{"formula": "β-CuCNS", "sg": "R3m, no. 160", "xc": "DFT-HSE06", "calculated Eg^dir [eV]": 3.671, "measured": "CuCNS (rhombohedral beta-CuCNS, R3m): smallest direct gap = 3.84 eV (film, UV-vis absorption)"}
{"formula": "AlGa2PSb2", "sg": "I-4m2, no. 119", "case": "on the lattice of AlGa2PAs2", "xc": "DFT-HSE06", "calculated Eg^dir [eV]": 1.048}
{"formula": "MgTlF3", "sg": "Pm-3m", "case": "at 4 GPa", "xc": "mTASK", "calculated Eg^dir [eV]": 6.509}
{"formula": "Sn7GeAs8Se8", "sg": "P2", "xc": "HSE06+D3(BJ)", "calculated Eg^dir [eV]": 2.132}
{"formula": "HgBe3S3Se", "sg": "R3m, no. 160", "xc": "r²SCAN+D3(BJ)", "calculated Eg^dir [eV]": 1.623}
{"formula": "kesterite Cu2ZnSnSe4", "sg": "I-4", "case": "at 4.5 GPa", "xc": "DFT-HSE06", "calculated Eg^dir [eV]": 0.944, "measured": "Cu2ZnSnSe4 (I-4) at ambient pressure: band gap = 1.05 eV (single crystal, electrolyte electroreflectance)"}
{"formula": "magnesium cadmium tungsten oxide (MgCd2WO6)", "sg": "R3, no. 146", "xc": "DD-r²SCANH+SOC", "calculated Eg^dir [eV]": 4.767}
{"formula": "strontium magnesium oxide (SrMg3O4)", "sg": "Pm-3m, no. 221", "xc": "AM05", "calculated Eg^dir [eV]": 2.044}
{"formula": "InAlSe3", "sg": "R3c", "xc": "B3LYP", "calculated Eg^dir [eV]": 1.392}
{"formula": "Zn2GeSiN4", "sg": "I-42m", "xc": "DFT-HSE06", "calculated Eg^dir [eV]": 3.301}
{"formula": "intermetallic CsNa2Bi", "sg": "Pmmn, no. 59", "case": "-1.5% uniaxial strain along [010], other dimensions held", "xc": "DFT-HSE06", "calculated Eg^dir [eV]": 0.463}
{"formula": "magnesium silicide (Mg2Si)", "sg": "Fm-3m, no. 225", "case": "+1% biaxial strain in the (001) plane", "xc": "DFT-HSE06", "calculated Eg^dir [eV]": 2.409, "strain energy per atom [meV/atom]": 1.840, "mean in-plane normal stress in the tension-positive convention [GPa]": 1.378, "measured": "unstrained Mg2Si (Fm-3m): smallest direct gap = 2.17 eV (roughly, at 77 K, by reflectivity)"}
{"formula": "B3N2P", "sg": "I-4m2, no. 119", "xc": "DSH", "calculated Eg^dir [eV]": 2.737}
{"formula": "potassium mercury tin selenide (K2HgSnSe4)", "sg": "I-42m, no. 121", "xc": "PBEsol+D3(BJ)", "calculated Eg^dir [eV]": 1.625}
{"formula": "HgZn4SSe4", "sg": "R3m", "xc": "HSE12s", "calculated Eg^dir [eV]": 1.302}
{"formula": "MgZn2Se2Te", "sg": "P3m1, no. 156", "xc": "DFT-HSE06", "calculated Eg^dir [eV]": 1.425}